DFT results

NiB in Cmcm
functional: HSE06
V/N: 7.8 Å3/atom
lab value: volume = 8.02 Å³/atom (diffraction)

hexagonal ditungsten nitride in P63/mmc, No. 194, (10-10) in-plane biaxial strain of +3%
functional: HSE06
V/N: 12.3 Å3/atom

CrNb2CN2 in Immm, +3% biaxial strain in the (010) plane
functional: PET-OMat-S (machine-learned potential)
V/N: 11.1 Å3/atom

monoclinic CoPtCu10 in C2/m, No. 12, at a pressure of 1.5 GPa
functional: PBEsol
V/N: 11.5 Å3/atom

monoclinic Cu2HgIn2Se5 in Cm, No. 8
functional: PET-OMAD-S (machine-learned potential)
V/N: 25.0 Å3/atom

KNaLiVS4 in I-4
functional: LDA
V/N: 22.1 Å3/atom

RbMgH2F in P4/mmm
functional: PBEsol+D4
V/N: 13.3 Å3/atom

fluorite cerium dioxide, (111) in-plane biaxial strain of +1.5%
functional: PBEsol+D3(BJ)
V/N: 13.1 Å3/atom
lab value: unstrained CeO2 (Fm-3m): volume = 13.19 Å³/atom (295 K, diffraction)